Calculations on Y5AsS4 (I4/m) with r2SCAN yield a volume per atom of 21.8 Å³/atom.
With HSEsol, we obtain for Ag2HgSiTe2Se2 (#5) a volume per atom of 27.5 Å³/atom.
With r2SCAN, we obtain for V3AlC2 (#194) a volume per atom of 10.9 Å³/atom.
With r²SCAN+rVV10, we obtain for BiCdS2Cl (#62) a volume per atom of 23.6 Å³/atom. In experiments on BiCdS2Cl (Pnma), the volume is 23.76 Å³/atom (293 K, diffraction).
Calculations on La2Bi2Ti3O12 (I4/mmm) with r²SCAN+rVV10 yield a volume per atom of 12.5 Å³/atom.
With r²SCAN+rVV10, we obtain for Ba2Cu6P3 (#189) a volume per atom of 19.6 Å³/atom.
Calculations on NiIrO4 (Cmmm) with r²SCAN+U yield a volume per atom of 10.4 Å³/atom.
Calculations on NaCu2PSe4 (I-42m) with r2SCAN yield a volume per atom of 22.4 Å³/atom.
With r2SCAN, we obtain for Zr4Ni3Rh (Pmm2) a volume per atom of 17.0 Å³/atom.
Calculations on ScTe2 (#62) with r²SCAN+U+rVV10 yield a volume per atom of 31.2 Å³/atom.
With r2SCAN, we obtain for TiGe (#198) (spin-restricted) a volume per atom of 16.3 Å³/atom.
Calculations on MgZnGa2 (#62) with r2SCAN yield a volume per atom of 17.3 Å³/atom.
With r²SCAN+rVV10, we obtain for Sc5Sb4S (#139) a volume per atom of 23.7 Å³/atom.
With r2SCAN, we obtain for AgCdAlTe3 (#122) a volume per atom of 32.2 Å³/atom.
With HSE06, we obtain for Zn2HfO4 (C2/m) a volume per atom of 12.9 Å³/atom.
With r²SCAN+rVV10, we obtain for MgZn3S4 (#121) a volume per atom of 20.1 Å³/atom.
With r2SCAN, we obtain for La2Zn2O5 (Pnma) a volume per atom of 13.9 Å³/atom.
With r2SCAN, we obtain for La3BiO6 (P21/c) a volume per atom of 18.3 Å³/atom.
With r²SCAN+rVV10, we obtain for LiPbHoSe3 (Pnma) a volume per atom of 24.3 Å³/atom.
With r2SCAN, we obtain for PdCd (P4/mmm) a volume per atom of 16.9 Å³/atom. As measured, it has a volume of 16.64 Å³/atom (diffraction).
With r2SCAN, we obtain for Ni2Si3 (P63/mmc) a volume per atom of 12.8 Å³/atom.
Calculations on Cr5Se6S2 (C2/m) with r2SCAN yield a volume per atom of 20.0 Å³/atom.
Calculations on Ac4BiTe3 (#139) with r2SCAN yield a volume per atom of 38.5 Å³/atom.
Calculations on Cu2HgGeTe3S (Cm) with r²SCAN+rVV10 yield a volume per atom of 25.9 Å³/atom.
With r2SCAN, we obtain for La4Bi3Te (#139) a volume per atom of 36.2 Å³/atom.
With r2SCAN, we obtain for ScTi2Al5 (I4/mmm) a volume per atom of 16.6 Å³/atom.
With r²SCAN+rVV10, we obtain for RbCdScTe3 (Cmcm) a volume per atom of 33.2 Å³/atom.
With r2SCAN, we obtain for Ba3In2Te2S4 (#44) a volume per atom of 33.4 Å³/atom.
With HSE06, we obtain for Ba4Zr3TiO12 (#123) a volume per atom of 14.2 Å³/atom.
Calculations on Ac3Mg2Zn9 (Immm) with r²SCAN+rVV10 yield a volume per atom of 21.4 Å³/atom.
With optB86b-vdW, we obtain for Ge2Se3 (P-3m1) a volume per atom of 22.2 Å³/atom.
Calculations on Hf3Co4Zn (#166) with r2SCAN yield a volume per atom of 14.6 Å³/atom.